1. cubic AgCl(100)/cubic ZnSe(100), lattice match 2: r2SCAN+rVV10 work per unit area to separate the interface into two free surfaces 0.897 J m⁻², shortest nearest-neighbour distance across the interface 2.51 Å, interfacial dipole -0.584 eV
2. orthorhombic SrNbO$_3$(010)/rhombohedral PtTe(0001): r2SCAN+rVV10 work per unit area to separate the interface into two free surfaces 1.30 J m⁻², shortest nearest-neighbour distance across the interface 3.26 Å, contact potential -2.55 eV
3. Fm-3m Pd(110) on F-43m ZnS(110): r2SCAN+rVV10 shortest nearest-neighbour distance across the interface 2.30 Å, interfacial dipole 0.000337 eV
4. cubic GaP(100)/cubic ZnS(100), lattice match 2: r2SCAN+rVV10 work per unit area to separate the interface into two free surfaces 3.03 J m⁻², shortest nearest-neighbour distance across the interface 2.30 Å, interfacial dipole -0.661 eV
5. cubic NaCl(100)/tetragonal La$_2$O$_2$Te(102): r2SCAN+rVV10 work per unit area to separate the interface into two free surfaces 0.627 J m⁻², shortest nearest-neighbour distance across the interface 2.34 Å, interfacial dipole 0.190 eV
6. PbFCl-type CaHBr(001)/orthorhombic Bi$_2$SiO$_5$(100): r2SCAN+rVV10 shortest nearest-neighbour distance across the interface 3.13 Å, interfacial dipole -0.417 eV
7. P63/mmc BaNiO3(10-10) on P63/mmc CuAlO2(11-20): r2SCAN+rVV10 work per unit area to separate the interface into two free surfaces 0.993 J m⁻², shortest nearest-neighbour distance across the interface 1.87 Å, interfacial dipole -1.95 eV
8. Cr on ZnS(110): r2SCAN with HSE06 band edges (remark: this method failed a lab check: a barrier's change between two contacts on one III–V crystal; this method failed a lab check: a barrier's change between two nitrides or other such compounds on Si or Ge) electron Schottky barrier 1.30 eV, hole Schottky barrier 2.05 eV
9. rutile IrO$_2$(101)/cubic Li$_2$Te(111), lattice match 4: r2SCAN+rVV10 (remark: this method failed a lab check: work of separation) work per unit area to separate the interface into two free surfaces 1.40 J m⁻²
10. B1 Be5 Li1 O8 Zn1 (space group P-42m): r2SCAN calculated minimum direct band gap 5.99 eV
11. Ge–AlAs$_{0.5625}$P$_{0.4375}$ heterointerface (substrate: GaAs(110)): HSE06 + SOC (remark: this method failed a lab check: barrier for electrons) conduction band offset ΔE$_c$ (positive if lower in the first layer) -0.119 eV
12. rutile GeO2 (space group P42/mnm): r2SCAN B$_0$ 252 GPa [measured: bulk modulus = 250 GPa (rutile type)]
13. alpha-quartz SiO2 (space group P3221): r2SCAN modulus of rigidity (G) 44 GPa, E-modulus 96 GPa [measured: shear modulus = 44.3 GPa (295 K, Voigt-Reuss-Hill average of measured elastic constants), Young's modulus = 76 GPa (quartz, single crystal, whisker, along whisker axis)]
14. R-3c Ba3W2O9(11-20) on I4/mcm KInTe2(211): r2SCAN+rVV10 work per unit area to separate the interface into two free surfaces 0.576 J m⁻², shortest nearest-neighbour distance across the interface 2.22 Å, interfacial dipole -1.91 eV
15. P-3m1 MgBr2(0001) on Fm-3m ThO2(111): r2SCAN+rVV10 work per unit area to separate the interface into two free surfaces 0.357 J m⁻², shortest nearest-neighbour distance across the interface 3.50 Å, interfacial dipole -0.429 eV
16. MgZnIn2N2S2 (space group Pca21): r2SCAN modulus of rigidity (G) 39 GPa, E-modulus 104 GPa
17. cubic Rb$_2$O(100)/orthorhombic GeAsSe(001): r2SCAN+rVV10 work per unit area to separate the interface into two free surfaces 0.392 J m⁻², shortest nearest-neighbour distance across the interface 3.48 Å, interfacial dipole -2.70 eV
18. monolayer PdSe2 on VS2: r2SCAN+rVV10 with HSE06 band edges (remark: this method failed a lab check: a barrier's change between two contacts, against spectra) electron Schottky barrier 1.62 eV, hole Schottky barrier 0.625 eV
19. hexagonal WSe$_2$(0001)/hexagonal BN(0001): r2SCAN+rVV10 with HSE06 band edges valence band offset ΔE$_v$ (positive if lower in the substrate) 1.67 eV, conduction band offset ΔE$_c$ (positive if lower in the substrate) -2.43 eV
20. hexagonal K$_3$Sb(10-10) covered by cubic TiN(100), lattice match 4: r2SCAN+rVV10 with HSE06 band edges (remark: this method failed a lab check: a barrier's change between two metals on one substrate) electron Schottky barrier 0.251 eV, hole Schottky barrier 0.618 eV
21. ZrTe (space group P-6m2): r2SCAN total magnetic moment per atom 0.00 μB/atom
22. Al1 Be1 Cu1 S7 Si2 (space group P3$_1$): r2SCAN E$_f$ -0.82 eV atom⁻¹
23. Pbam Ru5Si3(010) on R-3c InF3(01-12), fit 2: r2SCAN+rVV10 (remark: this method failed a lab check: work of separation) work per unit area to separate the interface into two free surfaces 1.16 J m⁻²
24. lanthanum nickel carbide (LaNiC$_2$) (space group Amm2), partner: MgO(001), face: (0 0 1): r2SCAN work of adhesion to MgO(001) (r2SCAN) 0.41 J m⁻², r2SCAN adhesion-to-cohesion ratio on the (001) surface of MgO 0.12
25. monoclinic MoO$_2$(10-1)/hexagonal MgTe(10-10): r2SCAN+rVV10 (remark: this method failed a lab check: work of separation) work per unit area to separate the interface into two free surfaces 0.906 J m⁻²
26. BiTeI/WSe$_2$ vdW heterojunction: HSE06 with r2SCAN's spin-orbit shift calculated bandgap of the bottom layer 1.72 eV, calculated bandgap of the top layer 1.17 eV
27. Fm-3m TiC(100) on Fm-3m TaN(100): r2SCAN+rVV10 work per unit area to separate the interface into two free surfaces 4.50 J m⁻², shortest nearest-neighbour distance across the interface 2.16 Å, contact potential 1.42 eV
28. Fm-3m KCl(100) on Pm-3m BaZrO3(100): r2SCAN+rVV10 work per unit area to separate the interface into two free surfaces 1.20 J m⁻², shortest nearest-neighbour distance across the interface 2.68 Å, interfacial dipole 0.00753 eV
29. Fm-3m BaO(100) on P4/nmm SnO(001): r2SCAN+rVV10 work per unit area to separate the interface into two free surfaces 0.305 J m⁻², shortest nearest-neighbour distance across the interface 4.05 Å, interfacial dipole -0.902 eV
30. BeTe(110)/Li interface: r2SCAN with HSE06 band edges (remark: this method failed a lab check: a barrier's change between two contacts on one III–V crystal; this method failed a lab check: a barrier's change between two nitrides or other such compounds on Si or Ge) electron Schottky barrier 0.357 eV, hole Schottky barrier 2.05 eV
31. Fm-3m RbF(100) on Pm-3m SrTiO3(100): r2SCAN+rVV10 with HSE06 band edges valence band offset ΔE$_v$ (positive if lower in the substrate) -2.53 eV, conduction band offset ΔE$_c$ (positive if lower in the substrate) 1.88 eV
32. Sc6Cd2N (space group Fm-3m): r2SCAN (remark: the magnetic order is undecided) maximum magnetic moment on an individual atom 0.06 μ_B, μ$_{0M}$ 0.04 T, magnitude of the spin polarisation of the Fermi-level density of states 46 %, energy of the lowest non-ferromagnetic order relative to the ferromagnetic state 1 meV per magnetic atom